DD-r²SCANH predicts that C12H9NOS2 (P21/c) (at 1 GPa) has a computed min. direct gap of 4.371 eV.

r²SCANh predicts that triclinic Mo2Ag2O7 (-1% biaxial strain in the (100) plane) has a computed min. direct gap of 3.151 eV. As measured, unstrained Mo2Ag2O7 (P-1) has a smallest direct gap of 2.71 eV (diffuse reflectance).

DFT-LDA predicts that In3AlCd2S8 (R-3m) has a computed min. direct gap of 1.164 eV.

HSE06 hybrid DFT gives C6H18I2N2Pd (C2/m) a computed min. direct gap of 2.867 eV.